DFT results

| Crystal | Space group | Case | Theory | Remark | Result | experiment |
|---|---|---|---|---|---|---|
| Ag<sub>4</sub>AlGa<sub>3</sub>Se<sub>8</sub> | C2 | on the lattice of Ag4AlGa3S8 | HSE06 | doubtful: the cells may differ in a second way, such as a distortion that only some of them made, so their differences needn't come from the stated change | calculated lowest direct bandgap 2.101 eV; hole effective mass (harmonic mean over directions) 0.376 mₑ | - |
| SbAlI6 | C2/m | - | HSE06+D3 | - | calculated lowest direct bandgap 2.896 eV | - |
| BaCu<sub>2</sub>GeS<sub>4</sub> | I222 | - | LDA | - | calculated lowest direct bandgap 0.282 eV | BaCu2GeS4 (P3121): band gap = 2.47 eV (powder) |
| Cd<sub>5</sub>HgS<sub>4</sub>Se<sub>2</sub> | P3m1 | - | M06-SX | - | calculated lowest direct bandgap 1.384 eV | - |
| Bi<sub>2</sub>Ge<sub>2</sub>O<sub>7</sub> | Fd-3m | +2.4% uniaxial strain along [001] | HSE06 | - | calculated lowest direct bandgap 4.295 eV; hole effective mass (harmonic mean over directions) 2.385 mₑ; total energy per atom referenced to zero strain 4.931 meV per atom; stress along the uniaxial loading direction (positive for tension) 5.779 GPa | - |
| hexagonal La3CuSnSe7 | P6_3, No. 173 | +1% (0001) biaxial strain | HSE06 | - | calculated lowest direct bandgap 2.389 eV | - |
| silver dicyanamide (AgC<sub>2</sub>N<sub>3</sub>) | Pnma | -1.2% biaxial strain in the (100) plane | HSE12s | - | calculated lowest direct bandgap 5.244 eV | - |
| C<sub>12</sub>H<sub>12</sub>N<sub>2</sub>Te<sub>2</sub> | P-1 | - | r2SCAN+D3(BJ) | - | calculated lowest direct bandgap 1.581 eV | - |